DFT results

## ZrNb2Te6 (space group C2/m, monoclinic), freestanding sheet, 1-layer
HSE06+D3(BJ) results
calculated band gap: 0.0 eV

## TiTaZnC (space group R3m), (11-20) surface, 9.2 Å film
LDA results
calculated band gap: 0.0 eV

## BaMgAu2Al2 (space group P-3m1, trigonal)
PBEsol results
calculated band gap: 0.0 eV

## TiIr2RhAl4 (11-20) surface (space group R-3m, rhombohedral), 10.7 Å thin film
HSE06 results
remark: not the ground state
calculated band gap: 0.0 eV

## Sr3GeO (space group Pnma, orthorhombic)
PBEsol results
calculated band gap: 0.3 eV

## Zr2TiS4Se2 (space group Cm, monoclinic)
HSE03 results
calculated band gap: 0.9 eV

## ordered GaTe0.5Se0.5 (space group Pnma, orthorhombic), freestanding sheet, 1-layer
r²SCAN+D3(BJ) results
calculated band gap: 2.0 eV
expt.: GaTe0.5Se0.5 (alloy, monoclinic, C2/m): band gap 1.8 eV (nanostructure, photoluminescence)

## ZrS2 (space group R-3m, rhombohedral), freestanding sheet, N = 5 layers
r²SCAN+D3(BJ) results
calculated band gap: 1.2 eV
expt.: bulk ZrS2 (P-3m1): band gap 1.82 eV

## Sn2GeSe3 (space group P3m1)
HSE06 results
calculated band gap: 0.4 eV

## PtNiO2 (11-20) surface (space group R-3m, rhombohedral), 5.7 Å thin film
r2SCAN results
remark: not the ground state
calculated band gap: 0.0 eV

## TeSe5 (100) surface (space group C2, monoclinic), 5.3 Å thin film
HSE06@PBE results
calculated band gap: 0.9 eV

## K2N2F (010) surface (space group C2/m, monoclinic), 7.6 Å thin film
PBEsol results
calculated band gap: 0.0 eV

## AgCu3 (space group P4/mmm, tetragonal)
HSE03 results
calculated band gap: 0.0 eV

## Rb2UO4 (100) surface (space group I4/mmm, tetragonal), 10.8 Å thin film
HSE06 results
calculated band gap: 2.8 eV

## Zr3SiO (space group Cmcm), (100) surface, 7.0 Å film
optPBE-vdW results
calculated band gap: 0.0 eV

## Ag4Hg2Ge2Te3SSe4 (space group P1, triclinic)
r2SCAN results
remark: doubtful: the gap is so narrow that the bands may be crossed or inverted
calculated band gap: 0.1 eV

## Zr2Ti3RuN6 (space group C2/m), (010) surface, 4.6 Å film
HSE06 results
calculated band gap: 0.0 eV

## Ru2Si (space group C2/m, monoclinic)
HSE12s results
calculated band gap: 0.0 eV

## Ca2CuO2Cl2 (space group I4/mmm), (100) surface, 9.6 Å film
HSEsol results
calculated band gap: 0.0 eV
expt.: bulk Ca2CuO2Cl2 (I4/mmm): optical gap 2.04 eV (charge-transfer peak in steady-state reflectivity at room temperature)

## KInTe2 (space group I4/mcm, tetragonal)
PBEsol results
calculated band gap: 0.9 eV

## Ca2AgN (space group Cmcm, orthorhombic)
r²SCAN+D3(BJ) results
calculated band gap: 0.0 eV

## Ca3Al2O6 (space group I4/mmm, tetragonal)
r2SCAN results
calculated band gap: 3.2 eV

## Zn2SeTe (space group P3m1)
B1WC results
calculated band gap: 1.4 eV
expt.: ZnSe0.5Te0.5 (alloy, F-43m): band gap 2.12 eV

## h-ScRuSi
HISS+SOC results
calculated band gap: 0.0 eV
expt.: ScRuSi (Pnma): band gap 0 eV (a metal, no gap)

## CsK2At3 (space group P-3m1), (10-10) surface, 9.0 Å film
r2SCAN results
calculated band gap: 2.9 eV

## Rh4Pt5Zn (space group P4/mmm), (101) surface, 10.8 Å film
PBEsol results
calculated band gap: 0.0 eV

## RuRh2Ga3 (space group P-3m1)
HSEsol results
calculated band gap: 0.0 eV

## ordered ZnTe0.75Se0.25 (space group R-3m, rhombohedral)
sX-LDA results
calculated band gap: 1.5 eV

## InGa3TeSe2S (space group Pm)
r²SCAN+D3(BJ) results
calculated band gap: 1.1 eV

## Pt5Ag4 (110) surface (space group I4/mmm, tetragonal), 12.0 Å thin film
r2SCAN results
calculated band gap: 0.0 eV

## MgCd3HgSeTe4 (space group P1, triclinic)
PBEsol+D3 results
calculated band gap: 0.8 eV

## PbO2, (010)-cut slab, thickness ≈ 15 Å
HSE06 results
calculated band gap: 1.0 eV